First-principles data

CaCoAgSi2 in I-4m2, on the lattice of CaCoCuSi2; r²SCAN; total magnetic moment per atom 0.26 μB/atom
Cd$_5$HgS$_3$Te$_3$ in Cm, no. 8, -1.6% biaxial strain parallel to (001); HLE17; CBM effective mass 0.14 m0
AlMnRuZr in F-43m, no. 216, uniaxial [001] strain of -1.6%; LDA; V/N 14.2 Å³/atom
Al$_2$Zn$_5$ in C2/c, no. 15; r²SCAN; V/N 15.1 Å³/atom
Al$_3$Cu$_3$Ni in R3m, no. 160; MACE-MPA-0 (machine-learned potential); ΔE$_f$ -0.09 eV per atom
Cd$_3$MgSe$_5$TeZn$_2$ in Cm, no. 8; GLLB-SC; calculated lowest direct band-gap energy E$_{dir}$ 1.803 eV
BiSbSc$_8$Te$_6$ in Fmm2, no. 42, uniaxial [010] strain of -2%; r²SCAN; lattice constant a 8.485 Å; lattice constant b 13.34 Å; c-axis lattice parameter 14.68 Å; density 5.820 g cm⁻³; average distance from each atom to its closest neighbor 2.939 Å; shortest bond length from Bi to its first coordination sphere 2.968 Å
Cd$_4$S$_3$Te$_3$Zn$_2$ in P3m1, no. 156; Stillinger-Weber (force field); V/N 27.4 Å³/atom
C$_{14}$H$_{12}$N$_2$S$_4$ in P-1, no. 2, P = 8 GPa; r2SCAN+D3(BJ); V/N 8.6 Å³/atom
Pd$_3$Si$_4$ in C2/m, no. 12; GGA-PBEsol; V/N 15.5 Å³/atom
AgBr$_2$ClCs in I4/mmm, no. 139; MACE-MPA-0 (machine-learned potential); lowest zone-center optical phonon frequency (negative if imaginary) 22.67 cm-1
Si$_2$Zr in Cmcm, no. 63, +1% biaxial strain parallel to (010); r²SCAN; V/N 17.0 Å³/atom [experiment: unstrained Si2Zr (Cmcm): volume 16.71 Å³/atom (diffraction)]
C$_{18}$H$_{10}$S$_2$ in P2$_1$/c, no. 14; r2SCAN+D3(BJ); calculated band-gap energy 2.40 eV
Cd$_2$S$_2$Te$_3$Zn$_3$ in R3m, no. 160, -1% biaxial strain parallel to (0001); PET-OMat-S+D3(BJ) (machine-learned potential); V/N 26.6 Å³/atom
Cu3AsS4 in P-43m, -1% biaxial strain in the (111) plane; BEEF-vdW; V/N 19.0 Å³/atom [experiment: unstrained Cu3AsS4 (Pmn21): volume 18.27 Å³/atom (diffraction)]
Pt2Al3 in P-3m1, +1% uniaxial strain along [11-20]; GGA-PBEsol; DOS within ~0.2 eV of E$_F$ 0.175 states/eV per atom; ΔE vs. the undeformed cell 0.875 meV atom⁻¹; uniaxial stress (tension positive) 1.995 GPa
GeLi$_2$RaSe$_4$ in I-42m, no. 121, uniaxial [100] strain of -1.6%; r²SCAN; directionally averaged hole effective mass (harmonic mean) 0.877 m0; ΔE vs. the undeformed cell 0.785 meV atom⁻¹; uniaxial stress (tension positive) -0.685 GPa
Ni$_2$PdPtSi$_4$ in P1, no. 1, ordered P1 structure with 67% unlike-atom pairs; optB88-vdW; DOS within ~0.4 eV of E$_F$ 0.310 states/eV per atom
Al$_3$Fe$_2$Mn in Cmmm, no. 65, P = 4 GPa; LDA; DOS within ~0.2 eV of E$_F$ 1.005 states/eV per atom; spin polarisation near the Fermi level -57.23 %; largest local magnetic moment (spin contribution) 1.962 μ_B
AlAs$_3$Ga$_4$P$_2$ in Imm2, no. 44; HSE; calculated band-gap energy 2.04 eV
As$_2$In$_3$P in Pm, no. 6, ordered Pm structure with 44% unlike-atom pairs; PET-OMat-S (machine-learned potential); V/N 28.6 Å³/atom
PtSe2 in P21/c; LDA (remark: doubtful: it includes the strain energy of another functional's geometry); ΔE$_f$ -0.25 eV per atom
ReTa$_8$ in I4/mmm, no. 139; GGA-PBEsol; lowest zone-center optical phonon frequency (negative if imaginary) 87.96 cm-1
TeW$_2$ in C2/m, no. 12; r²SCAN; DOS within ~0.4 eV of E$_F$ 0.512 states/eV per atom
CrO$_4$Sc in I4$_1$/amd, no. 141, nonmagnetic calculation; r²SCAN; calculated band-gap energy 0.00 eV
GaCu2Ag in P4/mmm; PET-OMat-S (machine-learned potential); G$_{VRH}$ 27.20 GPa; VRH-averaged elastic modulus E 75.29 GPa; elastic modulus C$_{11}$ 153.1 GPa; elastic modulus C$_{12}$ 65.05 GPa; elastic modulus C$_{13}$ 105.8 GPa; elastic modulus C$_{33}$ 114.8 GPa
CdTe$_2$Tl$_2$ in P2$_1$/m, no. 11; PET-OMat-S (machine-learned potential); incompressibility 13 GPa
Rb2AgLaCl6 in Fm-3m, +1.5% biaxial strain in the (110) plane; HSE06@PBE; calculated band-gap energy 4.82 eV
As$_2$O$_9$S$_2$ in P2$_1$/c, no. 14, P = 0.5 GPa; rVV10; lowest zone-center optical phonon frequency (negative if imaginary) 28.88 cm-1
Cu$_7$Ni$_3$ in C2/m, no. 12; EAM (force field); G$_{VRH}$ 58.21 GPa; VRH-averaged elastic modulus E 154.7 GPa; Poisson's ratio (Hill) 0.329; isotropic aggregate V$_P$ 5.093 km s⁻¹; transverse sound velocity v$_t$ of the polycrystalline aggregate 2.572 km s⁻¹; Debye characteristic temperature from elastic data 378.0 K
Cd$_3$SSe$_3$Zn in P3m1, no. 156; r²SCAN; ΔE$_f$ -0.75 eV per atom
Co$_2$Cu$_3$Mo in P-6m2, no. 187; MACE-MPA-0 (machine-learned potential) (remark: without LO-TO splitting); top zone-centre optical mode 236 cm-1